Computed values

Crystal & Symmetry & Case & Functional & Remark & Result & lab value \\
\hline
otavite (CdCO3) & R-3c & - & PBEsol & - & lowest optical phonon at the zone centre (negative if imaginary) 90.16 cm⁻¹ & - \\
BaSc2Si2O8 & P-3 & - & rigid-ion Morse (force field) & doubtful: it relaxed to a cell whose proportions differ from the given one's by over 8% & elastic constant C44 20.87 GPa; Poisson's ratio (Hill average) 0.329; longitudinal speed of sound in a polycrystal 5.470 km/s; transverse speed of sound in a polycrystal 2.759 km/s; elastic Debye temperature 358.4 K & - \\
orthorhombic AlCuCo & Imma, #74 & P = 12 GPa & PBEsol & - & volume 11.4 Å³/atom & - \\
NiAs-type TiAs & - & starting model isostructural with NiAs & r2SCAN & - & elastic constant C13 104.0 GPa; elastic constant C33 216.4 GPa; elastic constant C44 117.5 GPa; energy relative to the P63/mmc structure 6.62 meV/atom; Poisson's ratio (Hill average) 0.253; longitudinal speed of sound in a polycrystal 6.232 km/s & - \\
trigonal Ga$_{6}$In$_{2}$Se$_{5}$S$_{3}$ & P3m1, #156 & uniaxial [11$\bar{2}$0] strain of -1.6% & SevenNet-0+D3(BJ) (machine-learned potential) & - & energy relative to the unstrained cell 1.310 meV/atom; uniaxial stress, positive in tension -1.052 GPa & - \\
monoclinic Sc$_{2}$GaBN$_{4}$ & Pm, #6 & in the unit cell of GaAl$_{2}$BN$_{4}$ & PBE & - & hole mass (harmonic mean over directions) 1.372 m_e & - \\
orthorhombic SnGe$_{7}$ & Amm2, #38 & uniaxial [100] strain of -2% & PET-OMAD-S (machine-learned potential) & - & energy relative to the unstrained cell 2.727 meV/atom; uniaxial stress, positive in tension -1.829 GPa & - \\
trigonal Cu$_{2}$Pt & P$\bar{3}$m1, #164 & - & r2SCAN & - & density of states within about 0.2 eV of the Fermi level 0.334 states/eV per atom & - \\
cubic AlCoMnNb & F$\bar{4}$3m, #216 & - & SevenNet-0 (machine-learned potential) & - & bulk modulus 188 GPa & - \\
orthorhombic HfGeO$_{4}$ & Cmmm, #65 & (001) plane strained biaxially by +1% & LDA & - & hole mass (harmonic mean over directions) 1.662 m_e; energy relative to the unstrained cell 2.565 meV/atom; mean in-plane stress, positive in tension 4.157 GPa & - \\
monoclinic Ge$_{5}$C$_{3}$ & Cm, #8 & (001) plane strained biaxially by -1.5% & PBEsol & - & longest distance from Ge to its first shell of neighbours 2.407 Å; strain normal to the (001) plane 1.853 % & - \\
Li6Pb5Al & P3m1 & - & PBE & - & density 6.805 g/cm³; mean distance to the nearest neighbour 3.010 Å; lattice constant a 4.923 Å; lattice constant c 12.84 Å; mean distance from the Pb site to its first shell of neighbours 3.237 Å & - \\
cubic perovskite TiPbO$_{3}$ & - & - & LDA & - & Poisson's ratio (Hill average) 0.281; longitudinal speed of sound in a polycrystal 6.352 km/s; transverse speed of sound in a polycrystal 3.506 km/s; elastic Debye temperature 511.4 K & TiPbO3 (phase not stated): Poisson's ratio = 0.2 (approximate, ceramic with TiPbO3 main phase); TiPbO3 (P4mm): Debye temperature = 337 K (polycrystal, calorimetric, specific heat) \\
monoclinic W$_{3}$NbSe$_{6}$Te$_{2}$ & Pm, #6 & uniaxial [010] strain of +1.6% & optB88-vdW & - & calculated band gap 0.00 eV & - \\
cubic perovskite CrKF$_{3}$ & - & - & PBEsol & - & volume 14.0 Å³/atom & CrKF3 (I4/mcm): volume = 14.69 Å³/atom (diffraction) \\
rhombohedral Al$_{5}$Ta & R$\bar{3}$c, #167 & uniaxial [0001] strain of +2.25% & PBEsol & - & lattice constant a 4.982 Å; lattice constant c 27.04 Å; density 5.414 g/cm³; mean distance to the nearest neighbour 2.763 Å; shortest distance from Ta to its first shell of neighbours 2.787 Å; longest distance from Ta to its first shell of neighbours 2.878 Å & - \\
hexagonal BiLi$_{3}$ & P6$_{3}$/mmc, #194 & - & PBE & doubtful: the average over energy may be far from the value at the Fermi level itself, and can even change the other way & density of states within about 0.2 eV of the Fermi level 0.178 states/eV per atom & - \\
tetragonal AgRbO & I4/mmm, #139 & initial space group I4/mmm & r2SCAN & - & calculated smallest direct gap 1.842 eV & - \\
hexagonal NiMg$_{2}$ & - & under biaxial strain of +1.5% in the (10$\bar{1}$0) plane, other dimensions fixed & EAM (force field) & - & energy relative to the unstrained cell 3.298 meV/atom; mean in-plane stress, positive in tension 1.747 GPa & - \\
cubic perovskite CdRbF$_{3}$ & - & +1.5% shear deformation between [001] and [110] & PBE & - & electron effective mass 0.43 m_e & - \\
orthorhombic Al$_{3}$Cu$_{2}$Ir & Fmm2, #42 & - & r2SCAN & - & volume 13.7 Å³/atom & - \\
Hf3Nb2WN6 & Cmmm & at 5 GPa & PBEsol & - & calculated band gap 0.00 eV & - \\
tetragonal Ga$_{4}$NSb$_{3}$ & P$\bar{4}$m2, #115 & - & LDA & - & volume 23.0 Å³/atom & - \\
wurtzite BP & - & - & r²SCAN+rVV10 & - & volume 11.6 Å³/atom & BP (F-43m): volume = 11.77 Å³/atom (diffraction) \\
CuPt-ordered GaInSb$_{2}$ & R3m, #160 & - & PBEsol & - & lowest optical phonon at the zone centre (negative if imaginary) 33.95 cm⁻¹ & - \\
tetragonal Mg$_{2}$GeZnO$_{4}$ & P4/mmm, #123 & - & LDA & - & density of states within about 0.2 eV of the Fermi level 0.071 states/eV per atom & - \\
tetragonal GaRuBi$_{2}$O$_{6}$ & P4/mmm, #123 & P = 8 GPa & PBE & - & calculated band gap 0.00 eV & - \\
LuIn2Bi2As & P-6m2 & - & SCAN & - & volume 36.0 Å³/atom & - \\
monoclinic FeLiS$_{2}$O$_{8}$ & C2/m, #12 & (100) plane strained biaxially by +1.5% & PBE & - & largest spin moment on one atom 4.013 μB & unstrained FeLiS2O8 (P21/c): ordered moment = 4.33 μB (for Fe, 1.85 K, neutron powder diffraction) \\
α-NaS & P-62m & +1.6% biaxial strain in the (0001) plane & PBE & - & hole mass (harmonic mean over directions) 1.109 m_e; energy relative to the unstrained cell 1.920 meV/atom; mean in-plane stress, positive in tension 1.023 GPa & - \\
SnZnO2 & P4mm & - & optB88-vdW & - & volume 17.4 Å³/atom & - \\
tetragonal ZnCd$_{2}$S$_{2}$Se & I$\bar{4}$m2, #119 & (001) plane strained biaxially by +0.5% & PET-OMat-S (machine-learned potential) & - & lowest optical phonon at the zone centre (negative if imaginary) 45.33 cm⁻¹ & - \\